Calculated properties

* half-Heusler VFeSb: LDA calculated bandgap energy 0.29 eV
* seifertite (SiO2) (Pbcn): SevenNet-0+D3(BJ) (machine-learned potential) mean atomic volume 7.8 Å3/atom; vs expt.: SiO2 (P3221): volume = 12.58 Å³/atom (298 K, diffraction)
* Ta3W3Al2 (R32), Si substituting for Al, 25% Si: AM05 (remark: doubtful) electronic DOS in a window of about ±0.4 eV centered on the Fermi energy 0.603 states/eV per atom
* SnGe3 (C2/m): PBEsol (remark: doubtful) electronic DOS in a window of about ±0.2 eV centered on the Fermi energy 0.058 states/eV per atom
* rhombohedral Mg2LaTaO6 (R-3): MACE-MPA-0+D3(BJ) (machine-learned potential) (remark: without LO-TO splitting) highest-frequency Γ mode without LO–TO splitting 754 1/cm
* trigonal Rb2BiSbAl2O7 (P3m1): LDA conduction-band effective mass 0.75 mₑ
* monoclinic ordered W0.5Mo0.5SSe (Cm): r2SCAN+D3(BJ) lattice parameter a 12.78 angstrom, b-axis lattice constant 3.235 angstrom, length of lattice vector c 5.605 angstrom
* Ta3AlC2 MAX phase, W substituting for Ta (6-fold site), 5.56% W doping: PBE electronic DOS in a window of about ±0.4 eV centered on the Fermi energy 0.223 states/eV per atom
* BiSbSeTe2, neutral Sb-on-Bi antisite in a sheet, 35-atom supercell, referenced to the pure elements: WC (remark: doubtful: it includes the strain energy of another functional's geometry) E_form 0.26 eV
* rhombohedral CuInGe2O6 (R3): r²SCAN electronic DOS in a window of about ±0.4 eV centered on the Fermi energy 0.070 states/eV per atom
* rhombohedral SnZnSe2 (R3m), sheet, 1-layer: HSE06 calculated minimum direct band gap 2.055 eV
* orthorhombic TiNiGe2(100) (Pmn21), film thickness 7.7 Å: PBEsol γ_surf 1.31 J/m2